Calculated properties

ordered HfSn0.75Ge0.25 (No. 215)
functional: HSE06 hybrid DFT
calculated band gap: 0.32 eV

Ti3NbO8 (No. 71), (001) biaxial strain, ε = -1%
functional: DFT (PBEsol)
calculated band gap: 0.00 eV

Ti2MoZrSi4 (No. 47)
functional: DFT (PBEsol)
calculated band gap: 0.00 eV

β-InSe (P63/mmc)
functional: HSE06 hybrid DFT
calculated band gap: 1.16 eV
experimental value: band gap 1.34 eV (as the energy of the lowest free exciton, at 17 K, by optical absorption, on a single crystal)

LiKSe (No. 129), uniaxially strained by +0.8% along [100]
functional: DFT (PBE)
calculated band gap: 2.55 eV

Ta2S5 (No. 12)
functional: HSE06 hybrid DFT
calculated band gap: 0.33 eV

Ga-II (No. 220), uniaxially strained by +1.6% along [111]
functional: DFT-LDA
calculated band gap: 0.00 eV
experimental value: unstrained Ga (Cmce): band gap 0 eV (a metal, no gap)

CdO, atomically thin sheet, strained -2.4% along both in-plane axes
functional: rSCAN
calculated band gap: 0.31 eV

TiZrHf2O8 (No. 65), (010) biaxial strain, ε = -1.2%
functional: HSEsol
calculated band gap: 4.28 eV

orthorhombic NaBF4, under biaxial strain of +2% in the (001) plane, other dimensions fixed
functional: HSE06@PBE
calculated band gap: 9.96 eV

SiGe5N8 (I-4), +0.75% biaxial strain in the (001) plane
functional: PBE0
calculated band gap: 4.29 eV

SnZrPb2O6 (No. 99)
functional: HSE06@PBE
calculated band gap: 3.48 eV

AsPN2F4 (No. 8)
functional: PBE+D3(BJ)
calculated band gap: 3.73 eV

MnIrSi (Pnma), on the lattice of MnCoSi
functional: DFT (PBE)
calculated band gap: 0.00 eV

ordered Sn0.5Si0.5O2 (No. 65)
functional: GW (G0W0@PBE)
calculated band gap: 4.19 eV

WMoS2Se2 (P-6m2), +0.5% uniaxial strain along [1-100]
functional: r2SCAN+rVV10
calculated band gap: 0.61 eV
experimental value: WMoS2Se2 (alloy, P63/mmc): optical gap 1.74 eV (nanostructure, UV-Vis absorbance)

CdZnSeTe (R3m)
functional: mBJ
calculated band gap: 1.84 eV

NiTiSi4 (No. 166), uniaxially strained by -4.5% along [1-100]
functional: DFT (PBEsol)
calculated band gap: 0.00 eV

Sn8HgAu (No. 21)
functional: DFT-LDA
calculated band gap: 0.00 eV

ZnSnMg6Se8 (No. 12), (001) biaxial strain, ε = -1%
functional: HSE06@PBE
calculated band gap: 0.76 eV

L10 ZnPt, at 6 gigapascals
functional: PBE+SOC
calculated band gap: 0.00 eV

In5CuS4Se4 (No. 35), uniaxially strained by -1.5% along [010]
functional: DFT (PBE)
remark: doubtful: the gap is so narrow that the bands may be crossed or inverted
calculated band gap: 0.11 eV
experimental value: In5CuS4Se4 (phase not stated): band gap 1.3 eV (film, spray-pyrolysed)

Pb2ZrTiO6 (Pmm2)
functional: HSE06 hybrid DFT
calculated band gap: 3.57 eV

Ga3As2Sb (No. 156)
functional: PBE0
calculated band gap: 0.97 eV